Calculations on SbNTe [P2$_1$/c] ((001) plane strained biaxially by +3%, remaining dimensions unchanged) with HSE06+D3(BJ) (remark: doubtful: the cell isn't fully relaxed) yield a theoretical lowest direct band-gap energy E$_{dir}$ of 1.404 eV and an average in-plane stress (tensile positive) of 0.442 GPa.
With HSE06, we obtain for calcium hafnium oxide [R$\bar{3}$] a theoretical lowest direct band-gap energy E$_{dir}$ of 6.746 eV.
Calculations on BeCd$_2$Zn$_5$Te$_8$ [R3m] with r²SCAN yield a theoretical lowest direct band-gap energy E$_{dir}$ of 1.480 eV.
With evGW@r²SCAN, we obtain for ordered In$_{0.4}$Al$_{0.6}$N [R3m] (under 20 GPa) a theoretical lowest direct band-gap energy E$_{dir}$ of 2.689 eV.
Calculations on Rb$_3$AuBr$_2$ [Immm] with HSE06 yield a theoretical lowest direct band-gap energy E$_{dir}$ of 3.915 eV.
With B3PW91, we obtain for K$_2$Ag$_2$ThS$_4$ [C2/m] a theoretical lowest direct band-gap energy E$_{dir}$ of 2.862 eV.
With HSE06, we obtain for Y$_2$Sc$_2$AlN$_5$ [Immm] a theoretical lowest direct band-gap energy E$_{dir}$ of 1.750 eV.
With PBEsol, we obtain for BaCaSn2Te4 [P2/m] a theoretical lowest direct band-gap energy E$_{dir}$ of 0.956 eV.
Calculations on K$_2$Na$_2$STe [P4mm] with HSE06 yield a theoretical lowest direct band-gap energy E$_{dir}$ of 2.813 eV.
Calculations on ZrHf$_2$SSe$_5$ [P3m1] with HSE06 yield a theoretical lowest direct band-gap energy E$_{dir}$ of 1.687 eV.
With QSGW, we obtain for SnGe4Si [Imm2] (at 1.5 GPa) a theoretical lowest direct band-gap energy E$_{dir}$ of 0.872 eV.
With HISS, we obtain for SrCaSn$_2$O$_6$ [Pmc2$_1$] a theoretical lowest direct band-gap energy E$_{dir}$ of 4.898 eV.
Calculations on tristrontium aluminate [I4/mmm] with DD-r²SCANH yield a theoretical lowest direct band-gap energy E$_{dir}$ of 5.252 eV. In experiments on Sr3Al2O6 (Pa-3), the band gap is 6.3 eV.
Calculations on Sr4PbTe5 [I4/m] with PBEsol yield a theoretical lowest direct band-gap energy E$_{dir}$ of 1.925 eV.
Calculations on Ag2CdGeS2Se2 [Fmm2] with PBEsol (remark: doubtful: the gap is so narrow that the bands may be crossed or inverted) yield a theoretical lowest direct band-gap energy E$_{dir}$ of 0.031 eV.
Calculations on NaAuICl [R3m] with DD-RSH-CAM yield a theoretical lowest direct band-gap energy E$_{dir}$ of 5.269 eV.
With optB86b-vdW, we obtain for KIn$_3$As$_2$Te$_2$ [P$\bar{4}$m2] (remark: doubtful: the gap is so narrow that the bands may be crossed or inverted) a theoretical lowest direct band-gap energy E$_{dir}$ of 0.054 eV.
With HSE06+D3(BJ), we obtain for N [C2/c] (at 8 GPa) a theoretical lowest direct band-gap energy E$_{dir}$ of 8.875 eV. When N2 (Pa-3) is measured, the optical gap is 8.5 eV (film, 6 K, VUV absorption).
Calculations on SrLiSb [P$\bar{6}$m2] with HISS+SOC yield a theoretical lowest direct band-gap energy E$_{dir}$ of 1.689 eV, a harmonic average of the effective mass of holes over crystal directions of 0.361 m₀, a polycrystalline shear modulus in the Voigt-Reuss-Hill approximation of 24.53 GPa, a Young's modulus (Voigt–Reuss–Hill average) of 59.41 GPa, a C$_{11}$ of 82.38 GPa and a C$_{12}$ of 19.22 GPa.
Calculations on GaAl$_3$AsSb$_3$ [P3m1] with revM06 yield a theoretical lowest direct band-gap energy E$_{dir}$ of 1.637 eV.
With r²SCAN, we obtain for Ruddlesden-Popper distrontium titanate (under +4.5% shear between [100] and [001]) a theoretical lowest direct band-gap energy E$_{dir}$ of 2.515 eV.
With HSE06, we obtain for Cs$_2$KRbSe$_2$ [P$\bar{4}$m2] a theoretical lowest direct band-gap energy E$_{dir}$ of 2.646 eV.
With PBEsol, we obtain for GeSi3 [P-6m2] (-3% biaxial strain in the (0001) plane) (remark: doubtful: the gap is so narrow that the bands may be crossed or inverted) a theoretical lowest direct band-gap energy E$_{dir}$ of 1.173 eV.
Calculations on MgHg4STe4 [Imm2] (-3% uniaxial strain along [001]) with HSE06 yield a theoretical lowest direct band-gap energy E$_{dir}$ of 0.366 eV, a strain-induced change in total energy of 2.190 meV/atom and a uniaxial stress (tension positive) of -0.693 GPa.
With evGW0@r²SCAN, we obtain for SrCaAl$_2$Si$_2$O$_8$F$_2$ [C2] ((010) plane strained biaxially by -2.25%, remaining dimensions unchanged) a theoretical lowest direct band-gap energy E$_{dir}$ of 8.745 eV.
Calculations on GeSiS$_2$Se$_2$ [C2] with LDA yield a theoretical lowest direct band-gap energy E$_{dir}$ of 1.587 eV.
Calculations on tetragonal AISe with MS-PBEl yield a theoretical lowest direct band-gap energy E$_{dir}$ of 0.159 eV. Experiment gives it a band gap of 1.2 eV.
Calculations on MgBeGe$_2$P$_4$ [I$\bar{4}$] with LDA yield a theoretical lowest direct band-gap energy E$_{dir}$ of 1.158 eV.
Calculations on Sr2TaNbF14 [Pm] (-1.5% biaxial strain in the (001) plane) with GLLB-SC yield a theoretical lowest direct band-gap energy E$_{dir}$ of 8.371 eV.
Calculations on caesium lead triiodide [I4/mcm] with r²SCAN yield a theoretical lowest direct band-gap energy E$_{dir}$ of 1.840 eV.
Calculations on RbCN [Pmmn] with PBEsol yield a theoretical lowest direct band-gap energy E$_{dir}$ of 5.284 eV.
Calculations on AlAg2InO4 [P-3m1] with HSE06 yield a theoretical lowest direct band-gap energy E$_{dir}$ of 3.020 eV.